Calculated properties

PET-OMAD-S (machine-learned potential) run on hexagonal LaRu3Si2 [P6/mmm] finished: atomic volume = 16.3 Å^3/atom [experiment: LaRu3Si2 (P63/m): volume 16.55 Å³/atom (diffraction)]
r2SCAN+D3(BJ) run on LiSr3NbO6 [R-3c] finished: ΔEf = -3.06 eV atom⁻¹
GFN1-xTB (tight binding) run on trigonal WMo2S4Se2 [P3m1], +2.25% uniaxial deformation along [1-100], cell otherwise fixed (remark: doubtful: it relaxed to a cell whose proportions differ from the given one's by over 8%) finished: direction-averaged hole mass mh (harmonic mean) = 0.704 m_0, E_strain = 4.364 meV atom⁻¹, uniaxial stress σ (positive in tension) = 3.370 GPa
PBEsol run on monoclinic CuSbTe2O8 [Pm], with the lattice vectors of CuSbSe2O8 finished: nearest-neighbor distance averaged over all atoms = 1.870 Å
PBE run on tetragonal Cu3Cl2Br [I4/mmm] finished: direction-averaged hole mass mh (harmonic mean) = 0.706 m_0
MACE-MPA-0 (machine-learned potential) run on triclinic HfGeSi2N4O2 [P1] finished: lowest optical phonon frequency at Γ (imaginary shown as negative) = 98.89 cm^-1
MACE-MPA-0 (machine-learned potential) run on orthorhombic V3CrO8 [Cmmm] finished: compression modulus = 201 GPa
MACE-MPA-0 (machine-learned potential) run on rhombohedral CoNiTi2O6 [R3] finished: atomic volume = 10.6 Å^3/atom
PET-OMAD-S (machine-learned potential) run on rhombohedral Y2Sc2InN5 [R3m], -1.5% [0001] uniaxial strain finished: E_strain = 2.760 meV atom⁻¹, uniaxial stress σ (positive in tension) = -4.577 GPa
rev-vdW-DF2 run on hexagonal WS2 [P6_3/mmc], pressure: 3 GPa finished: atomic volume = 17.1 Å^3/atom [experiment: WS2 (P63/mmc) at ambient pressure: volume 17.68 Å³/atom (diffraction)]
SevenNet-l3i5 (machine-learned potential) run on monoclinic ordered In0.5Al1.5O3 [Cm], +0.8% isotropic strain within the (001) plane finished: E_strain = 0.574 meV atom⁻¹, average in-plane normal stress (+ tensile, − compressive) = 1.130 GPa
r2SCAN run on monoclinic AgIn [C2/m], -1.5% isotropic strain within the (001) plane finished: d_max from In to its first coordination shell = 3.055 Å, out-of-plane strain normal to (001) = 1.215 %
PBE run on tetragonal WSi2 [I4/mmm], -1.6% biaxial strain in the (001) plane finished: out-of-plane strain normal to (001) = 0.609 %
PBEsol run on cubic GaN, -2.4% isotropic strain within the (001) plane finished: atomic volume = 11.1 Å^3/atom [experiment: unstrained GaN (P63mc): volume 11.52 Å³/atom (diffraction)]
PBEsol run on orthorhombic NbMoRuCo [Pmmm], +1.2% isotropic strain within the (001) plane finished: electronic density of states near the Fermi level (within about 0.2 eV) = 1.143 states/eV per atom, mean Fermi speed = 4.215 10⁵ m/s, average in-plane normal stress (+ tensile, − compressive) = 2.529 GPa
GW (G0W0 from PBE) run on ZrTi3O8 [Cmmm] finished: calculated band gap = 3.38 eV
r2SCAN+D3(BJ) run on epsilon-GaTe [P-6m2] finished: me* = 0.36 m_0
r2SCAN run on monoclinic RbCoS2O8 [C2/m] finished: magnetic moment per atom = 0.00 μB/atom
MACE-MPA-0 (machine-learned potential) run on Mg5Hg2O7 [R-3m] finished: atomic volume = 11.1 Å^3/atom
LDA run on rutile SnO2 [P4_2/mnm], +1% isotropic strain within the (001) plane (remark: doubtful) finished: lowest optical phonon frequency at Γ (imaginary shown as negative) = 111.8 cm^-1
HSE06@PBE run on TlBr, two-dimensional crystal finished: valence band maximum below the vacuum level = 6.06 eV
AM05 run on L12 LaPd3 [Pm-3m] finished: electronic density of states near the Fermi level (within about 0.2 eV) = 0.244 states/eV per atom, mean Fermi speed = 7.574 10⁵ m/s
PBEsol run on NbSe2, two-dimensional crystal finished: electronic density of states near the Fermi level (within about 0.2 eV) = 0.899 states/eV per atom
PBEsol run on L12 Pt3Sn finished: atomic volume = 16.1 Å^3/atom [experiment: volume 16.00 Å³/atom (diffraction)]
PBE0@PBE run on Sb3GaSe4Te2, two-dimensional crystal, ε_biax = +6% in plane (remark: doubtful) finished: valence band maximum below the vacuum level = 5.66 eV
LDA run on tetragonal ordered Si2.5Ge0.5C2 [I-4m2], +1% [001] uniaxial strain finished: electronic density of states near the Fermi level (within about 0.2 eV) = 0.136 states/eV per atom
SCAN run on MgCd2PAs [P3m1], +3.6% uniaxial strain along [11-20] finished: atomic volume = 21.5 Å^3/atom
AM05 run on orthorhombic Ti2NbVS8 [Pmmm] finished: magnetic moment per atom = 0.00 μB/atom
PET-OMat-S (machine-learned potential) run on tetragonal Sc3Ta3Cd2 [P-4m2] (remark: without LO-TO splitting) finished: highest-frequency Γ mode without LO–TO splitting = 220 cm^-1
PET-OMat-S (machine-learned potential) run on 4H-ZnS, initially P63mc, polymorph 2 finished: total energy with respect to the P63mc structure (form 1) = 0.75 meV atom⁻¹
PBEsol run on K4SnTe4 [P-43m] (remark: doubtful) finished: direction-averaged hole mass mh (harmonic mean) = 3.637 m_0
MACE-MPA-0 (machine-learned potential) run on CaCdCoAs2 [I-4m2] finished: maximum phonon frequency at Γ (simulation cell) = 187.5 cm^-1